Simulation summary

| Compound | Space group | System | Method | Remark | Cell volume per atom [Å^3/atom] | experimental value |
|---|---|---|---|---|---|---|
| monoclinic RuCo₂NiSi₈ | Cm, No. 8 | under 12 GPa pressure | DFT (PBEsol) | - | 13 | - |
| hexagonal ordered Cd₀.₅Zn₀.₅S₀.₅Se₀.₅ | P6̄m2, No. 187 | - | rev-vdW-DF2 | - | 26 | - |
| BaCdAsF | P4/nmm | - | CHGNet 0.3.0 (machine-learned potential) | - | 25 | - |
| trigonal Ti₂HfCN₂ | P3m1, No. 156 | (0001) biaxial strain, ε = -1% | SevenNet-l3i5 (machine-learned potential) | - | 10 | - |
| monoclinic ordered NbAs₀.₂₅P₀.₇₅ | C2, No. 5 | (001) biaxial strain, ε = +2.4% | DFT (r2SCAN) | - | 17 | - |
| CsCl-type ScRu | - | (001) biaxial strain, ε = -1.5% | DFT (PBE) | - | 16 | unstrained ScRu (Pm-3m): volume = 16.43 Å³/atom (diffraction) |
| tetragonal Pb₃Si₂C | I4̄m2, No. 119 | - | PW91 | - | 27 | - |
| hexagonal molybdenum monophosphide (MoP) | P6̄m2, No. 187 | (0001) biaxial strain, ε = -1.5% | DFT (LDA) | - | 14 | unstrained MoP (P-6m2): volume = 14.35 Å³/atom (diffraction) |
| hexagonal TaNbTiN₃ | P6̄m2, No. 187 | +2% [112̄0] uniaxial strain | DFT (PBE) | - | 10 | - |
| BaCaHfTiO6 | F-43m | - | DFT (r2SCAN) | - | 13 | - |
| tetragonal ordered Ga₀.₅Sc₀.₅N | P4̄m2, No. 115 | - | DFT (PBEsol) | - | 13 | - |
| orthorhombic ordered Ta₀.₇₅Nb₀.₂₅C | Cmmm, No. 65 | (001) biaxial strain, ε = +3% | DFT (PBEsol) | - | 11 | - |
| rhombohedral CoNi₄Si₁₀ | R3̄m, No. 166 | -1% [0001] uniaxial strain | DFT (PBEsol) | - | 13 | - |
| rutile vanadium(IV) oxide | P4₂/mnm, No. 136 | under 6 GPa pressure | PET-OMat-S (machine-learned potential) | doubtful: it relaxed to a cell whose proportions differ from the given one's by over 8% | 10 | VO2 (P42/mnm) at ambient pressure: volume = 9.77 Å³/atom (diffraction) |
| Na2SiBrI5 | I4mm | - | DFT (PBEsol) | - | 38 | - |
| hexagonal SbB₃N₄ | P6̄m2, No. 187 | - | DFT (LDA) | - | 11 | - |